DFT results

14H-carborundum (space group No. 156), Ne interstitial defect | the study of a defect (r2SCAN, against HSE06's band edges) | defect formation energy for a midgap Fermi level, minimized over the allowed atomic chemical potentials 6.35 eV | formation energy of the interstitial with the Fermi level at midgap, referenced to the pure element 6.35 eV
La5Pb4 (space group Pnma) | r2SCAN meta-GGA | enthalpy of formation -0.8 eV/atom; vs expt.: formation enthalpy -621.4 kJ/mol (direct isoperibol calorimetry)
ZnAlON (space group Pmc21) | HSE06 hybrid DFT | computed band gap E_g 3.4 eV
Mg8Sc15VO32 (space group No. 166) | PBE0 | average volume per atom 12 Å^3/atom
Tb3GeSe2 (space group No. 71) | r2SCAN meta-GGA | density 7.92 g cm⁻³ | formation energy ΔE_cp relative to the most competing phases -23 meV per atom | total density of states (TDOS) at E_F 0.27 per eV per atom
rhombohedral diarsenic tritelluride | vdW-DF-cx | average volume per atom 27 Å^3/atom; vs expt.: As2Te3 (C2/m): volume 28.25 Å³/atom (diffraction)
Nb2W (space group No. 69), spin-restricted | r2SCAN meta-GGA | enthalpy of formation 0.0 eV/atom
Zn2SnSiP4 (space group No. 82), Ag atom occupying a Zn lattice site | the study of a defect (r2SCAN, against HSE06's band edges) | defect formation energy for a midgap Fermi level, minimized over the allowed atomic chemical potentials 0.48 eV | E_form (lowest-energy defect site, midgap E_F, growth conditions favouring the defect) 0.48 eV